tetragonal Pb$_{2}$SeTe (P4/mmm) was studied in DFT (PBEsol), where its lattice parameter along the a axis equals 4.446 Å, its lattice parameter c equals 6.287 Å, its mass per unit volume equals 8.299 g/cm3 and its average distance from each atom to its closest neighbor equals 3.143 Å. Pt6GeSi2 (P-62m) (-2% biaxial strain in the (0001) plane) was studied in DFT (PBE), where its lattice parameter along the a axis equals 6.535 Å, its lattice parameter c equals 3.689 Å, its mass per unit volume equals 15.81 g/cm3, its average distance from each atom to its closest neighbor equals 2.447 Å, its shortest Si–neighbor distance in the first coordination shell equals 2.368 Å and its first-shell Si bond distance (max.) equals 2.368 Å. monoclinic SnPtCo$_{2}$O$_{4}$ (C2/m) (biaxially strained by -0.8% in the (001) plane) was studied in DFT (PBEsol), where its lattice parameter along the a axis equals 12.36 Å, its b-axis lattice constant equals 2.876 Å, its lattice parameter c equals 4.860 Å, its mass per unit volume equals 9.604 g/cm3, its average distance from each atom to its closest neighbor equals 1.941 Å and its shortest Co–neighbor distance in the first coordination shell equals 1.876 Å. rhombohedral Ni$_{3}$Cu$_{3}$Sn$_{2}$ (R$\bar{3}$m) (at 2.5 GPa) was studied in DFT (PBE), where its lattice parameter along the a axis equals 4.226 Å, its lattice parameter c equals 20.96 Å, its mass per unit volume equals 9.280 g/cm3, its average distance from each atom to its closest neighbor equals 2.577 Å, its shortest Sn–neighbor distance in the first coordination shell equals 2.570 Å and its first-shell Sn bond distance (max.) equals 3.034 Å. trigonal Ga$_{2}$BAs$_{3}$ (P3m1) (at 1 GPa) was studied in r2SCAN meta-GGA, where its lattice parameter along the a axis equals 3.795 Å, its lattice parameter c equals 9.384 Å, its mass per unit volume equals 5.319 g/cm3, its average distance from each atom to its closest neighbor equals 2.256 Å, its shortest As–neighbor distance in the first coordination shell equals 2.064 Å and its first-shell As bond distance (max.) equals 2.436 Å. hexagonal Zr$_{6}$CoGa$_{2}$ (P$\bar{6}$2m) was studied in DFT (PBE), where its lattice parameter along the a axis equals 7.843 Å, its lattice parameter c equals 3.363 Å, its mass per unit volume equals 6.913 g/cm3 and its average distance from each atom to its closest neighbor equals 2.769 Å. When DyNi4As2 (P42/mnm) is measured, a = 7.239 Å (X-ray diffraction). tetragonal DyNi4As2 (#136) was studied in DFT (PBE), where its lattice parameter along the a axis equals 7.229 Å and its lattice parameter c equals 3.780 Å. Within DFT-LDA, InGaPAs (R3m) (-2.4% biaxial strain in the (0001) plane) is found to have a lattice parameter along the a axis of 3.938 Å, a lattice parameter c of 20.23 Å, a mass per unit volume of 5.325 g/cm3, an average distance from each atom to its closest neighbor of 2.426 Å, a shortest In–neighbor distance in the first coordination shell of 2.516 Å and a first-shell In bond distance (max.) of 2.521 Å. In the lab, SiO2 (P41212) shows a = 4.97, c = 6.92 Å (α cristobalite) and a density of 2.26 g/cm³ (cristobalite, X-ray density, phase in fly ash sintered at 1200 C, X-ray diffraction). cristobalite SiO$_{2}$ (P4$_{1}$2$_{1}$2) was studied in DFT-LDA, where its lattice parameter along the a axis equals 4.928 Å, its lattice parameter c equals 6.837 Å, its mass per unit volume equals 2.404 g/cm3, its average distance from each atom to its closest neighbor equals 1.610 Å, its shortest O–neighbor distance in the first coordination shell equals 1.610 Å and its first-shell O bond distance (max.) equals 1.611 Å. Within DFT (PBE), YSc2N3 (Cmcm) (-1.5% uniaxial strain along [010]) is found to have a lattice parameter along the a axis of 11.62 Å, a b-axis lattice constant of 6.497 Å, a lattice parameter c of 4.683 Å, a mass per unit volume of 4.151 g/cm3, an average distance from each atom to its closest neighbor of 2.158 Å and a shortest N–neighbor distance in the first coordination shell of 2.114 Å. orthorhombic MgCdZn$_{2}$O$_{4}$ (Ima2) was studied in DFT (PBEsol), where its lattice parameter along the a axis equals 6.618 Å, its b-axis lattice constant equals 7.866 Å, its lattice parameter c equals 8.278 Å, its mass per unit volume equals 5.110 g/cm3 and its average distance from each atom to its closest neighbor equals 1.978 Å. trigonal Ga$_{3}$AlN$_{3}$P (P3m1) was studied in DFT (PBEsol), where its lattice parameter along the a axis equals 3.308 Å, its lattice parameter c equals 21.95 Å, its mass per unit volume equals 4.935 g/cm3, its average distance from each atom to its closest neighbor equals 1.980 Å, its shortest Ga–neighbor distance in the first coordination shell equals 1.948 Å and its first-shell Ga bond distance (max.) equals 2.207 Å. MgZn3O4 (P3m1) (+1.2% biaxial strain in the (0001) plane) was studied in DFT (PBEsol), where its lattice parameter along the a axis equals 3.290 Å, its lattice parameter c equals 20.46 Å, its mass per unit volume equals 4.925 g/cm3, its average distance from each atom to its closest neighbor equals 1.982 Å, its shortest O–neighbor distance in the first coordination shell equals 1.973 Å and its first-shell O bond distance (max.) equals 1.995 Å. orthorhombic NaRhVO$_{4}$ (Pnma) was studied in PBE+U, where its lattice parameter along the a axis equals 9.302 Å, its b-axis lattice constant equals 2.999 Å and its lattice parameter c equals 10.73 Å. When CsAuSe (Cmcm) is measured, a = 7.165, b = 8.625, c = 6.862 Å (diffraction, on the paper's own axes). Within DFT (PBEsol), CsAuSe (Cmcm) (+2.25% biaxial strain in the (001) plane) is found to have a lattice parameter along the a axis of 7.300 Å, a b-axis lattice constant of 8.807 Å, a lattice parameter c of 6.791 Å, a mass per unit volume of 6.220 g/cm3, an average distance from each atom to its closest neighbor of 2.821 Å and a shortest Se–neighbor distance in the first coordination shell of 2.423 Å. MoCrSn4 (P6222) was studied in DFT (PBE), where its lattice parameter along the a axis equals 5.507 Å and its lattice parameter c equals 14.11 Å. Within DFT (PBE), rhombohedral HfZr$_{4}$O$_{10}$ (R$\bar{3}$m) (at 9 GPa) is found to have a lattice parameter along the a axis of 3.571 Å, a lattice parameter c of 43.73 Å, a mass per unit volume of 7.256 g/cm3, an average distance from each atom to its closest neighbor of 2.182 Å, a shortest Hf–neighbor distance in the first coordination shell of 2.162 Å and a first-shell Hf bond distance (max.) of 2.180 Å. Within rVV10, monoclinic Sn$_{3}$GeO$_{4}$ (Cm) (at 2 GPa) is found to have a lattice parameter along the a axis of 4.969 Å, a lattice parameter c of 11.53 Å, a mass per unit volume of 6.112 g/cm3, an average distance from each atom to its closest neighbor of 2.096 Å, a first-shell Ge bond distance (max.) of 1.973 Å and a volume strain ε$_{V}$ of -6.324 %. In experiments on unstrained InTlSe2 (I4/mcm), a = 8.064, c = 6.833 Å (diffraction). In experiments on unstrained InTlSe2 (tetragonal, I4/mcm), the density is 7.18 g/cm³ (single crystal, 293 K). Within DFT-LDA, tetragonal InTlSe$_{2}$ (I4/mcm) (biaxially strained by +0.75% in the (001) plane) is found to have a lattice parameter along the a axis of 7.615 Å, a lattice parameter c of 6.892 Å, a mass per unit volume of 7.930 g/cm3, an average distance from each atom to its closest neighbor of 2.855 Å, a shortest In–neighbor distance in the first coordination shell of 3.249 Å and a first-shell In bond distance (max.) of 3.807 Å. Within r2SCAN meta-GGA, tetragonal PbZnSSe (P4/mmm) (at 2 GPa) is found to have a lattice parameter along the a axis of 3.950 Å, a lattice parameter c of 5.748 Å, a mass per unit volume of 7.105 g/cm3, an average distance from each atom to its closest neighbor of 2.793 Å, a shortest Zn–neighbor distance in the first coordination shell of 2.793 Å and a first-shell Zn bond distance (max.) of 2.874 Å. Within r2SCAN meta-GGA, CsSnBrI$_{2}$ perovskite (P4/mmm) (biaxially strained by -0.75% in the (001) plane) is found to have a lattice parameter along the a axis of 6.216 Å, a lattice parameter c of 5.833 Å, a mass per unit volume of 4.312 g/cm3, an average distance from each atom to its closest neighbor of 3.262 Å, a shortest I–neighbor distance in the first coordination shell of 3.108 Å and a first-shell I bond distance (max.) of 3.108 Å. Within DFT (PBE), monoclinic Ni$_{5}$S$_{8}$ (C2/m) (biaxially strained by -2% in the (001) plane) is found to have a lattice parameter along the a axis of 9.921 Å, a b-axis lattice constant of 6.644 Å, a lattice parameter c of 7.711 Å, a mass per unit volume of 4.646 g/cm3, an average distance from each atom to its closest neighbor of 2.256 Å and a shortest Ni–neighbor distance in the first coordination shell of 2.228 Å. In experiments on Tm3Ni7B2 (P63/mmc), a = 5.013 Å (298 K). Within DFT (PBE), hexagonal Tm$_{3}$Ni$_{7}$B$_{2}$ (P6$_{3}$/mmc) is found to have a lattice parameter along the a axis of 5.022 Å and a lattice parameter c of 14.23 Å. Within DFT (PBE), monoclinic CrMoN$_{2}$ (Cc) (remark: doubtful) is found to have a lattice parameter along the a axis of 5.597 Å, a b-axis lattice constant of 9.778 Å, a lattice parameter c of 5.404 Å, a mass per unit volume of 7.904 g/cm3, an average distance from each atom to its closest neighbor of 2.042 Å and a cell angle beta (conventional cell) of 90.05 deg.